Computed values

BeNi$_2$Co$_3$Ge$_3$ [No. 194]; r²SCAN; bulk modulus: 172 GPa
Zr$_2$N$_2$Te [No. 11]; r2SCAN+D4; volume: 18 Å³ per atom
Heusler GaVCo$_2$; r²SCAN; shear modulus: 108 GPa; Young's modulus: 277 GPa
Tl$_2$Ge$_7$S$_8$ [No. 14]; vdW-DF3-opt2; net moment: 0.0 μB per atom
Mg4CdO5 [I4/m], face: (0 0 1), atoms: as cut; a search for surface states (r2SCAN); calculated gap at the face: 2.52 eV
NbTiS [No. 129]; r²SCAN; shear modulus: 46 GPa; Young's modulus: 111 GPa
CaSrNF [No. 59]; HSE06; volume: 18 Å³ per atom
Y$_2$CaSb$_2$Te [No. 139]; r2SCAN+rVV10; energy of formation: -1.5 eV per atom
CrMoB$_2$ [No. 109]; LDA; net moment: 0.0 μB per atom
Ir$_4$Ge$_5$ [No. 116]; PBEsol; net moment: 0.0 μB per atom
Ru3BiSb5 [Pmn21], (310) surface; r²SCAN (remark: on (310), next to Ru); barrier to splitting adsorbed H2 in r2SCAN: 0.03 eV; transition-state energy for splitting H2 in r2SCAN: -0.70 eV; energy of H2's fragments side by side in r2SCAN: -0.73 eV
gamma-TeO2 [P212121], (210) surface; r²SCAN; surface energy: 0.4 J/m²
rock-salt scandium arsenide, compare: elements; BEEF-vdW; formation energy in BEEF-vdW: -1.346 eV per atom; spread of the formation energy over BEEF-vdW's ensemble: 0.193 eV per atom [experiment: formation enthalpy = -272.7 kJ/mol (NaCl type, 298 K)]
RhGaBa$_2$Se$_5$ [No. 2]; r²SCAN; density: 5.60 g/cm³; energy above competing phases: 90 meV/atom; cohesive energy: 4.12 eV/atom
Ag4Au4In [C2/m]; r²SCAN; volume: 18 Å³ per atom
Zn$_3$Cu$_2$Ni$_2$Ge [No. 166]; r2SCAN+rVV10; bulk modulus: 160 GPa
OsW$_3$Zr$_2$(10-17) slab [No. 166]; r²SCAN; work function: 3.9 eV
LiCuHgSiS4 [I-4]; HSE06; energy of formation: -0.7 eV per atom
Cu15TaNb4S20 [P-4], (130) surface; r²SCAN (remark: may be polar); surface energy: 0.6 J/m²
orthorhombic indium tungstate, Ag interstitial defect; r²SCAN; binding energy of one added Ag atom: -2.61 eV
Ti$_2$ScO [No. 129]; r²SCAN; volume: 14 Å³ per atom
AgZr$_2$H$_3$(0001) slab [No. 164]; r²SCAN; work function: 3.6 eV
ZnRhNiCo [No. 216]; r²SCAN; density: 9.62 g/cm³; energy above competing phases: 113 meV/atom; cohesive energy: 4.19 eV/atom; states at Fermi level: 1.29 per eV per atom
VTi$_4$N$_5$ [No. 71], H interstitial defect; r²SCAN; binding energy of one added H atom: -2.17 eV; volume that one added H atom takes up: 4.0 Å³; change of the cell's net moment with one H atom added: 0.01 μB
Bi$_3$In$_3$Hf$_{12}$Cs [No. 38]; r2SCAN+rVV10; net moment: 0.0 μB per atom
ordered As$_2$Se$_{1.5}$S$_{1.5}$(20-1) slab [No. 8]; r2SCAN+rVV10; surface energy: 0.3 J/m²
Sr5Nb2O10 [P1]; r2SCAN+rVV10; net moment: 0.0 μB per atom
Sc$_3$B$_5$Bi [No. 187]; r²SCAN; energy of formation: -0.8 eV per atom
Rb$_2$GeW$_3$O$_{12}$(100) slab [No. 212]; r²SCAN; ionization potential: 6.8 eV
CaSb2O4 [Pbcm]; r²SCAN; volume: 17 Å³ per atom
RbTaO3 [R3m]; r²SCAN; volume: 13 Å³ per atom [experiment: RbTaO3 (C2/m): volume = 16.53 Å³/atom (diffraction)]
PdAu2O4 [Fddd]; the study of doping limits (r2SCAN, against HSE06's band edges); p-type doping limit above the valence-band top: 1.13 eV; n-type doping limit below the conduction-band bottom: 0.37 eV; lower doping limit: 0.37 eV